## orthorhombic Ta<sub>2</sub>O<sub>5</sub> (Pmmn), +0.5% biaxial strain in the (001) plane
PET-OMAD-S (machine-learned potential) results
remark: doubtful
V/N: 13.9 Å3/atom
measured: unstrained Ta2O5 (Pmmm): volume = 12.73 Å³/atom (diffraction)

## monoclinic ZrO2 (P21/c)
SevenNet-0+D3(BJ) (machine-learned potential) results
V/N: 11.9 Å3/atom
measured: volume = 11.74 Å³/atom (diffraction)

## bcc Ta
revPBE results
V/N: 18.5 Å3/atom
measured: volume = 18.06 Å³/atom (diffraction)

## monoclinic Nb<sub>2</sub>O<sub>5</sub> (P2/m), -3% uniaxial strain along [010], other dimensions held
HSE06@PBE results
calculated bandgap: 3.87 eV
measured: unstrained Nb2O5 (monoclinic, P2/m): band gap = 3.1 eV (powder, diffuse reflectance spectroscopy)

## cubic CsCdBr<sub>3</sub>
r2SCAN results
V/N: 34.2 Å3/atom
measured: volume = 30.28 Å³/atom (diffraction)

## Mn3IrN (Pm-3m), +1% biaxial strain in the (001) plane
PBE results
remark: doubtful
V/N: 10.8 Å3/atom
measured: unstrained Mn3IrN (Pm-3m): volume = 11.98 Å³/atom (diffraction)

## trigonal YScGaN<sub>3</sub> (P3m1)
PBEsol results
calculated smallest direct gap: 1.717 eV

## trigonal InBSbAs (P3m1)
PET-OMat-S (machine-learned potential) results
E<sub>form</sub>: 0.23 eV per atom

## ScAlAs2 (P3m1)
WC results
remark: doubtful
directional harmonic mean hole mass ⟨1/m<sub>h</sub>*⟩⁻¹: 0.486 mₑ

## trigonal Zn<sub>4</sub>GeSiO<sub>8</sub> (P3m1)
PBE results
effective mass of electrons: 0.28 mₑ

## monoclinic In<sub>5</sub>AlP<sub>6</sub> (Pm)
PBE results
cell parameter a: 7.202 Å
unit-cell edge length b: 4.157 Å
length of lattice vector c: 10.19 Å
mass density: 4.286 g/cm3
mean NN distance: 2.509 Å
β (conventional cell): 90.03 deg

## orthorhombic TaRuIrCo (Pmmm), +2.4% uniaxial strain along [010]
PBE results
cell parameter a: 3.759 Å
unit-cell edge length b: 3.913 Å
length of lattice vector c: 3.855 Å
mass density: 15.62 g/cm3
mean NN distance: 2.692 Å
shortest Co–neighbor distance in the first coordination shell: 2.692 Å